tetragonal Ag<sub>2</sub>SSe in P-4m2, no. 115 / r2SCAN+rVV10 / density: 5.77 g/cm^3 / energy above the lowest-energy combination of other phases: 238 meV per atom / E<sub>coh</sub> per atom: 2.90 eV per atom / density of states at the Fermi level: 0.83 per eV per atom
Ga12PdU4 in Im-3m / r²SCAN / bulk modulus: 95 GPa
YTe3 in Cmcm / r²SCAN / ρλ figure of merit: 21.1 10⁻¹⁶ Ω m² / minimum ρλ over the transport axes: 13.8 10⁻¹⁶ Ω m² / current spin polarization (I<sub>maj</sub> − I<sub>min</sub>)/(I<sub>maj</sub> + I<sub>min</sub>): 0.00 %
(1 1 0)-oriented tetragonal Al<sub>2</sub>HfSi surface in I4/mmm, no. 139 / r²SCAN / surface energy: 1.48 J/m2
orthorhombic AgGeMg<sub>2</sub>PdSb in I2<sub>1</sub>2<sub>1</sub>2<sub>1</sub>, no. 24 / r2SCAN+rVV10 / width of the transparency window above the lowest plasmon: 0.00 eV / width of the energy window where the principal components of Re ε differ in sign: 0.00 eV / CIELAB chroma C*<sub>ab</sub>: 47 / CIELAB lightness: 55 / a* (CIE 1976 L*a*b*): 44 / colour coordinate b*: -15
rhombohedral BiCaNbO<sub>6</sub>Ti in R3, no. 146 / r²SCAN / modulus of rigidity (G): 71 GPa / Young's modulus: 188 GPa
Ca2SnO4 in Pmc21 / r²SCAN / density: 4.84 g/cm^3 / energy above the lowest-energy combination of other phases: 47 meV per atom / E<sub>coh</sub> per atom: 5.37 eV per atom
thallium indium disulfide-II / r2SCAN+rVV10 / density: 6.69 g/cm^3 / energy above the lowest-energy combination of other phases: -27 meV per atom / E<sub>coh</sub> per atom: 3.50 eV per atom
(01-14)-oriented trigonal Mo<sub>2</sub>NbTc<sub>3</sub> surface in P-3m1, no. 164 / r2SCAN+rVV10 / surface energy: 3.23 J/m2
hexagonal NiO<sub>3</sub>Ra in P6<sub>3</sub>/mmc, no. 194, temperature: 300 / r2SCAN+U / r²SCAN+U Boltzmann transport lattice thermal conductivity κ<sub>lat</sub> along [001] at 300 K: 57.17 W/(m K)
rhombohedral SiZn<sub>4</sub> in R-3m, no. 166 / G0W0@r2SCAN / G0W0 quasiparticle lifetime of electrons 2 eV above the Fermi level: 16.4 fs / hot-electron inelastic mean free path at 2 eV calculated with G0W0: 23.6 nm / hot-electron inelastic mean free path at 5 eV calculated with G0W0: 4.9 nm / hot-hole lifetime at 2 eV (G0W0): 13.2 fs / inelastic mean free path (IMFP) of 2 eV holes from G₀W₀: 17.8 nm
orthorhombic BiPt<sub>2</sub>Ra<sub>6</sub>Tl in Pmn2<sub>1</sub>, no. 31 / r2SCAN+rVV10 / heat of formation: -0.66 eV per atom
Zn4SiO6 in P21 / r²SCAN / density: 4.79 g/cm^3 / energy above the lowest-energy combination of other phases: 28 meV per atom / E<sub>coh</sub> per atom: 4.52 eV per atom
maricite NaNiPO4 in Pnma / r2SCAN+U / bulk modulus: 112 GPa
hexagonal B<sub>6</sub>Mg<sub>2</sub>Ti in P6/mmm, no. 191 / r²SCAN / bulk modulus: 180 GPa
tetragonal HfMoNb<sub>4</sub> in P4/mmm, no. 123 / GGA-PBEsol / density: 10.13 g/cm^3 / energy above the lowest-energy combination of other phases: 55 meV per atom / density of states at the Fermi level: 1.22 per eV per atom
rhombohedral Co<sub>4</sub>S<sub>3</sub>Sn<sub>6</sub>Te<sub>3</sub> in R-3, no. 148 / r²SCAN / density: 6.90 g/cm^3 / energy above the lowest-energy combination of other phases: 40 meV per atom / E<sub>coh</sub> per atom: 3.62 eV per atom
BaZn3O4 in Cmc21 / HSEsol / theoretical energy gap: 3.35 eV
monoclinic As<sub>3</sub>CuLiP in P2<sub>1</sub>, no. 4 / r2SCAN+rVV10 / heat of formation: -0.20 eV per atom
Mg49Ge17Bi6Sb4 in F-43m, temperature: 300 / Boltzmann equation in PET-MAD, on a structure that the potential relaxed and DFT didn't / average lattice thermal conductivity at 300 K from the Boltzmann transport equation with a machine-learned potential: 0.94 W/(m K) / κ<sub>L</sub> along the highest-κ<sub>L</sub> direction (BTE, MLIP, 300 K): 0.94 W/(m K) / MLIP-BTE phonon thermal conductivity at 300 K, minimised over all directions: 0.94 W/(m K) / ratio of κ<sub>L</sub> along the most conductive direction to that along the least conductive at 300 K (Boltzmann transport, ML interatomic potential): 1.00 / Tr(κ<sub>L</sub>)/3 of the isotope-pure crystal at 300 K from the phonon Boltzmann equation with an ML interatomic potential: 0.94 W/(m K) / average phonon linewidth-to-frequency ratio at 300 K from the Boltzmann transport equation with a machine-learned interatomic potential: 2.46 %
orthorhombic As<sub>3</sub>In<sub>5</sub>P<sub>2</sub> in Imm2, no. 44 / r2SCAN+rVV10 / bulk modulus: 64 GPa
gamma-germanium monotelluride in Pnma, no. 62 / r2SCAN+rVV10 / bulk modulus: 28 GPa; vs observed: GeTe (rhombohedral, R3m): bulk modulus 38.7 GPa (ceramic, 300 K, derived from ultrasonic sound velocities)
orthorhombic LuNbO<sub>3</sub> in Pnma, no. 62 / HSE / theoretical direct gap E<sub>g</sub>^dir: 1.51 eV / theoretical E<sub>g</sub> (with SOC): 1.37 eV
hexagonal C<sub>2</sub>MgSi<sub>2</sub> in P6<sub>3</sub>/mmc, no. 194 / HSE / theoretical direct gap E<sub>g</sub>^dir: 3.47 eV / density: 3.10 g/cm^3 / energy above the lowest-energy combination of other phases: 97 meV per atom
monoclinic BaMg<sub>3</sub>O<sub>12</sub>TlV<sub>3</sub> in C2/c, no. 15 / r²SCAN / average volume per atom: 13.1 A^3/atom
(0 0 1)-oriented tetragonal HgIn<sub>2</sub>Te<sub>4</sub> surface in P-42m, no. 111 / r2SCAN+rVV10 / surface energy: 0.30 J/m2
(3 1 -3)-oriented monoclinic BGa<sub>3</sub>N<sub>4</sub> surface in Cm, no. 8 / r²SCAN / surface energy: 1.39 J/m2
rhombohedral Pt<sub>3</sub>Se<sub>4</sub> in R-3m, no. 166, start: r²SCAN / G0W0@r2SCAN / G0W0 quasiparticle lifetime of electrons 2 eV above the Fermi level: 6.9 fs / hot-electron inelastic mean free path at 2 eV calculated with G0W0: 2.4 nm / hot-hole lifetime at 2 eV (G0W0): 7.9 fs / inelastic mean free path (IMFP) of 2 eV holes from G₀W₀: 2.2 nm / hot-electron inelastic mean free path at 5 eV calculated with G0W0: 1.1 nm
cubic CoSbSe in P2<sub>1</sub>3, no. 198 / HSE / theoretical direct gap E<sub>g</sub>^dir: 1.35 eV
tetragonal hafnium silicon telluride in P4/nmm, no. 129 / r²SCAN / modulus of rigidity (G): 33 GPa / Young's modulus: 79 GPa
cubic Cs<sub>3</sub>RbSiTe<sub>4</sub> in P-43n, no. 218, no spin / r2SCAN+rVV10 / heat of formation: -1.03 eV per atom
chalcopyrite cadmium germanium phosphide, bands: hse06, direction: fastest, kelvin: 600, field: 100, length: 50 / ensemble Monte Carlo (on r2SCAN's valleys corrected by HSE06) / electron peak velocity v<sub>peak</sub> at 600 K: 0.73 10⁷ cm/s / electric field to reach 90% of the maximum electron drift velocity at 600 K: 6.8 kV/cm / electric field at peak electron drift velocity at 600 K: 10 kV/cm / (v<sub>peak</sub> − v<sub>d</sub>(2E_peak))/v<sub>peak</sub> for electrons at 600 K: 23 % / v<sub>drift</sub> (electrons, F = 100 kV/cm, T = 600 K): 0.38 10⁷ cm/s / mean electron energy ⟨E⟩ (F = 100 kV/cm, T = 600 K): 0.420 eV